Simulation summary

Compound	Space group	Case	Functional	Remark	net magnetization [Bohr magnetons per atom]	measured
Y3GdO4F4	Cm	-	PBEsol	-	0.6	-
SnGdN	P4/nmm	under 1 GPa pressure	mBEEF	-	2.2	-
Co4NiNb	F-43m	lattice parameters set to NbRhCo4 values	LDA	-	0.6	-
MnFe2Si	Fm-3m	-0.8% biaxial strain in the (110) plane	WC	-	0.8	unstrained MnFe2Si (Fm-3m): saturation moment per atom = 0.55 μB (polycrystal, 3 K, vibrating sample magnetometry)
Zn2RhCoHf8	I4/mmm	-	optB88-vdW	-	0.0	-
Mn2YGe2	I4/mmm	-	HSE06	-	1.6	-
ZnAu6Mo	P4/mmm	-	LDA	doubtful: a missing or small moment may come from starting with too little spin, or none	0.0	-
BaSrCaFeO5	Imm2	at 4 GPa	PBEsol	-	0.3	-
diiron silicide	P-3m1	sheared by +2.25% between the [0001] and [11-20] axes	PBEsol+SOC	-	0.7	-
Fe5Hf	F-43m	+1.2% uniaxial deformation along [110]	OFR2	-	1.8	-
vanadium(III) oxybromide	Pmmn	-	HISS	-	0.7	-
PbMn4Ba2Ge3	Amm2	-	SOGGA	-	0.8	-
VF2Cl2	P2/c	-	LDA+U	-	0.2	-
Ta2VC	P63/mmc	on the lattice of Ta2AlC	rev-vdW-DF2	-	0.1	-
GaNi2Pd	P4/mmm	biaxial ε_∥ = -0.8%, (110) plane	AM05	-	0.2	-
Ni4Pd3Co	P4/mmm	-	WC	-	0.7	-